HfTiN2 (space group P4/mmm), neutral N vacancy (next to 4 Hf and 2 Ti), 32-atom cell by LDA -> mean radial displacement of the defect's first coordination shell (positive outward) 0.042 Å, maximum atomic displacement in the host lattice 0.073 Å
WMo (space group Cmmm, No. 65), (100) surface, film thickness 9.5 Å by PET-OMat-S (machine-learned potential) -> surface energy σ 3.53 J m⁻²
HfTiCl₈ (space group P2, No. 3), neutral Va_{Cl} defect (site 4 of 4), supercell size: 30 atoms by LDA -> cell spin magnetic moment 1 Bohr magnetons, largest atomic spin magnetic moment 0.610 Bohr magnetons
WGeSi (space group I4mm, No. 107), (110) surface, film thickness 9.3 Å by PBE -> surface energy σ 1.93 J m⁻²
InGa₂Al₃As₆ (space group Pm, No. 6) by revPBE+D3(BJ) -> calculated widest band gap in the vicinity of the Fermi level 0.850 eV, calculated gap between the highest occupied and lowest unoccupied levels 0.850 eV
MnFeGe4 (space group I422), (100) surface, 8.9 Å film by PBE -> N(E) within ~0.2 eV of EF 0.717 states/eV per atom, spin polarization P close to the Fermi level -22.45 %, largest atomic spin magnetic moment 2.638 Bohr magnetons
copper silver sulfide (AgCuS) (space group Cmcm, No. 63) by SevenNet-0 (machine-learned potential) -> mean atomic volume 19.3 Å³/atom [experiment: volume = 18.00 Å³/atom (diffraction)]
Sn₆SiGeO₁₆ (space group Immm, No. 71) by rigid-ion Morse (force field) -> bulk modulus B 231 GPa
Pb₂SnSe₃ (space group P3̄m1, No. 164), (112̄0) surface, film thickness 6.4 Å by PBEsol -> work function φ 4.11 eV
calcite-type gallium orthoborate by PBE -> a-axis length 4.632 Å, c-axis length 14.43 Å [experiment: a = 4.566, c = 14.176 Å (single crystal, 100 K, single-crystal X-ray diffraction)]
LiSi₂N₃ (space group Cmc2₁, No. 36), (110) surface, film thickness 13.8 Å by revTPSS -> EA 1.57 eV
HgGeNAs (space group P3m1, No. 156), (112̄0) surface, film thickness 5.8 Å by PBEsol+D3(BJ) (remark: doubtful: it includes the strain energy of another functional's geometry) -> surface energy σ 0.80 J m⁻²
SrGa2 (space group P6/mmm), neutral Ga vacancy, 24-atom cell, Sr-rich by PBE (remark: doubtful: it includes the strain energy of another functional's geometry) -> E_form 0.61 eV
KNaInAl (space group I4̄m2, No. 119) by PBEsol -> a-axis length 5.245 Å, c-axis length 7.405 Å, mass per unit volume 3.324 g/cc, mean distance to the closest neighbouring atom 3.210 Å, mean separation ⟨d⟩ between sodium and its 8 closest neighbors 3.210 Å, mean separation ⟨d⟩ between potassium and its 8 closest neighbors 3.210 Å
cobalt monoaluminide (CoAl) (space group R3̄m, No. 166), (101̄1) surface, film thickness 9.3 Å by PBE -> net magnetization 0.63 μB per atom
W2SSe3 (space group C2/m), sheet, 2 layers by LDA -> energy of cleavage 0.29 J m⁻²